{"compound": "anatase hafnium dioxide", "space_group": "I41/amd, no. 141", "method": "PBEsol", "calculated Eg (direct) [eV]": 4.719, "observed": "HfO2 (monoclinic, P21/c): smallest direct gap 5.61 eV (powder, 300 K, diffuse reflectance)"}
{"compound": "GeSe", "system": "sheet", "method": "revPBE", "calculated Eg (direct) [eV]": 1.179}
{"compound": "PbHfN2", "space_group": "P4/nmm", "method": "HSE06", "calculated Eg (direct) [eV]": 1.311}
{"compound": "CaCd2P2", "space_group": "P-3m1, no. 164", "system": "P = 1.5 GPa", "method": "HSE06", "calculated Eg (direct) [eV]": 1.743, "observed": "CaCd2P2 (P-3m1) at ambient pressure: band gap 1.58 eV (powder, photoluminescence)"}
{"compound": "α-germanium monotelluride", "space_group": "R3m, no. 160", "method": "rVV10", "calculated Eg (direct) [eV]": 0.875}
{"compound": "HfS4Sn", "space_group": "P-3m1, no. 164", "system": "in the SnPtS4 lattice", "method": "HSEsol", "calculated Eg (direct) [eV]": 2.144}
{"compound": "fluorite-type strontium bromide", "method": "HSE06@PBE", "calculated Eg (direct) [eV]": 5.611}
{"compound": "IMgS2Sc", "space_group": "I-4m2, no. 119", "system": "+1.5% (001) biaxial strain", "method": "PBEsol", "calculated Eg (direct) [eV]": 2.074}
{"compound": "strontium titanium oxide", "space_group": "R3m, no. 160", "method": "GW (G0W0 from PBE)", "calculated Eg (direct) [eV]": 3.855, "observed": "SrTiO3 (cubic perovskite): smallest direct gap 3.75 eV (298 K, Gamma-Gamma)"}
{"compound": "Ba4HfO6", "space_group": "R-3c, no. 167", "system": "+1.5% [0001] uniaxial strain", "method": "HSE06", "calculated Eg (direct) [eV]": 4.593}
{"compound": "Li2MoO6Zr", "space_group": "R3, no. 146", "system": "P = 7.5 GPa", "method": "HSE06@PBE", "calculated Eg (direct) [eV]": 4.612}
{"compound": "silver(I) bromide", "system": "2D sheet", "method": "HSE06", "calculated Eg (direct) [eV]": 2.953}